First-principles data

Within BEEF-vdW, FrPdH (Cmcm) (remark: without LO-TO splitting) is found to have a highest zone-center phonon frequency of 1405 cm⁻¹.
LaFeGe3 (I4mm) was studied in mBEEF, where its volume equals 18 Å³ per atom. Experiment gives it a volume of 19.01 Å³/atom (295 K, diffraction).
Within DFT-LDA, AgGaSSe (I212121) is found to have a formation energy of -0.5 eV per atom.
Ag$_2$ZnAsS$_4$ (I$\bar{4}$2m) (in the unit cell of Cu$_2$ZnAsS$_4$) was studied in HSE, where its density of states within about 0.2 eV of the Fermi level equals 0.248 states/eV per atom.